DFT results

Crystal & Space group & Method & Remark & Result & experimental value \\
\hline
MoBr3 & Pmmn & rev-vdW-DF2 & - & V/N 28.3 Å^3/atom & volume = 28.70 Å³/atom (298 K, diffraction) \\
orthorhombic BeSiN2 & Pna21 & PBE0 & - & enthalpy of formation -1.31 eV per atom & - \\
scheelite-type BaMoO4 & I4_1/a & revPBE+D3 & without LO-TO splitting & highest Γ-point phonon frequency 880 cm⁻¹ & highest zone-centre phonon = 892 cm⁻¹ (spontaneous Raman) \\
rock salt KBr & - & rVV10 & without LO-TO splitting & highest Γ-point phonon frequency 124 cm⁻¹ & KBr (Fm-3m): highest zone-centre phonon = 115 cm⁻¹ (film, far-infrared transmission) \\
hexagonal Pd2Ge & P-62m & PBEsol & - & enthalpy of formation -0.58 eV per atom & - \\
CdI2-type TiCl2 & P-3m1 & HSE06+D3 & it relaxed far from the starting structure & m_spin(Ti) 1.49 Bohr magnetons & - \\
LaPdBi & F-43m & vdW-DF3-opt2 & - & shear modulus (isotropic average) 33.6 GPa; tensile modulus (isotropic) 87.9 GPa; polycrystalline Poisson's ratio ν 0.307; elastic tensor component C11 132 GPa; elastic tensor component C12 47.6 GPa; elastic tensor component C13 47.6 GPa & Young's modulus = 83 GPa (half-Heusler, polycrystal, PEM) \\
LuMnO3 & P6_3cm & vdW-DF-cx & - & unit-cell parameter a 5.968 angstrom; lattice constant c 11.414 angstrom & a = 6.042, c = 11.37 Å (hexagonal) \\
alpha-Dy & - & BEEF-vdW & - & elastic tensor component C33 86.7 GPa; elastic tensor component C44 25.3 GPa; elastic tensor component C66 25.2 GPa & C33 = 78.6 GPa (single crystal), C44 = 24.27 GPa (α, hcp, single crystal, 298 K, adiabatic), C66 = 26.4 GPa (hexagonal, single crystal, 4.2 K) \\
Mg10Si3O14(OH)4 & Pnn2 & r2SCAN0 & - & compression modulus 161 GPa & Mg10Si3O14(OH)4 (superhydrous phase B, Pnnm): bulk modulus = 132 GPa (isothermal, P-V-T fit with K' fixed at 5.8, Au pressure scale, in situ X-ray diffraction) \\
Ba2SmInSe5 & Cmc2_1 & HSE06+D3 & 4f levels left out & theoretical E_gap 1.99 eV & - \\
B2 LaMg & - & LDA & - & V/N 28.8 Å^3/atom & volume = 31.17 Å³/atom (diffraction) \\